Computed values

1. InBP2 (P3m1): GGA-PBEsol softest optical mode frequency at q = 0 (negative if unstable) 72.17 cm-1
2. TiSSe (R3m), free-standing 2D crystal, 2-layer slab: PBE+D3(BJ) (remark: doubtful) EA 5.8 eV
3. tetragonal scheelite bismuth orthovanadate: PET-OMat-S (machine-learned potential) average volume per atom 13 Å3/atom [lab value: BiVO4 (Pbcn): volume 13.51 Å³/atom (diffraction)]
4. Ti3Se4 (P6_3/m): GGA-PBEsol lattice parameter a 9.790 Å, lattice constant c 3.500 Å
5. WMo3N4 (P-6m2), (11-20) face, film 7.1 angstroms in thickness: GGA-PBEsol work function φ 4.4 eV
6. Cu3Ga (P6_3/mmc), (0001) face, film 6.4 angstroms in thickness: revPBE+D3(BJ) (remark: doubtful: it includes the strain energy of another functional's geometry) surface energy σ 2.3 J m-2
7. Sn3PtS2Se6, sheet: r²SCAN mean NN distance 2.546 Å, thickness between the outermost atoms 3.227 Å, lattice parameter a 7.522 Å, lattice constant b 13.02 Å, Pt–neighbour distance averaged over the 6 closest atoms 2.492 Å, Sn–neighbour distance averaged over the 6 closest atoms 2.678 Å
8. InGa2N3 (Cm): PBEsol+D3(BJ) reciprocal of the direction-averaged inverse hole effective mass 0.289 m_e